Computed values

We ran SevenNet-l3i5 (machine-learned potential) on the (001) facet of monoclinic La3 N1 P1 Sb1 in P21/m, #11 (9.2 Å thick) and found that its surface energy is 0.57 J/m2.
When a neutral Sb-on-Al antisite (next to 4 As) in Al5As4Sb in Imm2 (30-atom cell) is calculated with r2SCAN meta-GGA, the average outward displacement of the defect's nearest neighbors is 0.283 Å and the largest atomic shift in the host crystal is 0.342 Å.
We ran optPBE-vdW on monoclinic Cu3 In2 O6 Sc1 in C2/m, #12 and found that its K0 is 122 GPa.
We ran DFT (PBEsol) on a neutral chlorine vacancy defect (Vac_Cl) (site 1 of 2) in orthorhombic cesium lead chloride in Pnma, #62 (relative to the pure elements, supercell of 40 atoms) (remark: doubtful) and found that its formation energy E_f is 3.19 eV.
When the (110) facet of cubic Cu1 Mg1 P1 in F-43m, #216 (6.1 Å thick) is calculated with N12-SX (remark: doubtful: it includes the strain energy of another functional's geometry), the surface energy is 0.84 J/m2.
When Si substituting for Ge in LaPd2GeSb in Cmme (1 in 6) is calculated with DFT (PBEsol), the energy of substitution is -0.16 eV.
When the (10-10) facet of hexagonal Ge1 Mn1 Sc1 in P-62m, #189 (5.6 Å thick) is calculated with DFT (PBEsol), the surface energy is 2.06 J/m2.
We ran PET-OMat-S (machine-learned potential) on cubic Fe1 Li1 Pt1 Ti1 in F-43m, #216 and found that its polycrystalline longitudinal elastic wave velocity vl is 4.018 km/s, its S-wave velocity of the polycrystalline material is 2.066 km/s and its elastic Debye temperature θD is 290.6 K.
When Bi substituting for Te (next to 1 Ti and 2 Zr) in ZrTiTe4 in P2/m (1 in 16) is calculated with optB88-vdW (remark: doubtful: it includes the strain energy of another functional's geometry), the energy of substitution is 1.37 eV.
When a neutral O interstitial in Pd5Cu5B2 in F-43m (24-atom cell, from the pure elements) is calculated with MACE-MPA-0 (machine-learned potential), the formation energy E_f is -0.07 eV.
We ran WC on boron on the germanium site (B_Ge) in alpha-PbO2-type germanium dioxide in Pbcn, #60 (substituted fraction x = 1/8) and found that its net magnetic moment of the simulation cell (spin only) is 1 Bohr magnetons and its largest single-site spin moment (m_max) is 0.467 Bohr magnetons.
When a neutral nickel vacancy defect (Va_Ni) (next to 7 Si and 1 V) in trigonal Co1 Ni2 Si4 V2 in P3m1, #156 (36-site supercell) is calculated with mBEEF (remark: doubtful), the electronic density of states near the Fermi level (within about 0.4 eV) is 0.568 states/eV per atom.
When bromine on the tellurium site (Br_Te) in rhombohedral As1 Sc2 Te1 in R-3m, #166 (substituted fraction x = 1/7) is calculated with r2SCAN+SOC (remark: doubtful: it includes the strain energy of another functional's geometry), the energy of substitution is 0.10 eV.
When the (0001) surface of BiF3 in P-3c1 (7.2 Å film) is calculated with HISS (remark: doubtful: it includes the strain energy of another functional's geometry), the surface energy is 0.33 J/m2.
When the (110) facet of cubic H1 Hf1 N1 in F-43m, #216 (10.4 Å thick) is calculated with DFT-LDA (remark: doubtful: it includes the strain energy of another functional's geometry), the surface energy is 1.75 J/m2.
When a neutral iridium vacancy defect (Vac_Ir) in tetragonal Ir1 Nb1 Ta2 in P42/mmc, #131 (32-site supercell) is calculated with r2SCAN+SOC, the electronic density of states near the Fermi level (within about 0.4 eV) is 0.669 states/eV per atom.
We ran HSE06 hybrid DFT on orthorhombic Ir1 Nb6 W1 in Amm2, #38 and found that its ΔHf is -0.26 eV per atom.
When TaTiCu3Ga in Amm2 is calculated with vdW-DF-C09, the electronic density of states near the Fermi level (within about 0.4 eV) is 0.918 states/eV per atom.
When a neutral Ga vacancy in SrPd2Ga3 in P6/mmm (36-atom cell) is calculated with BEEF-vdW, the electronic density of states near the Fermi level (within about 0.4 eV) is 0.503 states/eV per atom.
We ran DFT (PBEsol) on Ti substituting for Ga in Ga3VO7 in R3m (1 in 9) and found that its net magnetic moment of the simulation cell (spin only) is 0.999 Bohr magnetons and its largest single-site spin moment (m_max) is 0.690 Bohr magnetons.
When a neutral F vacancy (next to 1 Mn and 2 Zn) in MnZnF4 in Pnc2 (24-atom cell) is calculated with HSE06 hybrid DFT (remark: not the ground state), the calculated widest band gap in the vicinity of the Fermi level is 1.265 eV, the calculated E_gap (HOMO-LUMO) is 1.092 eV, the net magnetic moment of the simulation cell (spin only) is 19 Bohr magnetons and the largest single-site spin moment (m_max) is 4.455 Bohr magnetons.
When the (0001) facet of Ni3Ti-type TiPt3 (4.5 Å thick) is calculated with DFT (PBEsol), the E_vac − EF is 5.45 eV. Measurements on TiPt3 (Pm-3m) find a work function of 5.02 eV (single crystal, (111) face, ultraviolet photoelectron spectroscopy).
We ran DFT (PBEsol) on chlorine on the oxygen site (Cl_O) (site 2 of 2) in monoclinic NaFeO2 (sodium ferrite) in Pc, #7 (substituted fraction x = 1/16) (remark: doubtful) and found that its energy of substitution is 1.91 eV.
When the (10-10) facet of hexagonal Au2 Ga1 Sr1 in P63/mmc, #194 (11.7 Å thick) is calculated with r2SCAN meta-GGA, the calculated Eg is 0.00 eV.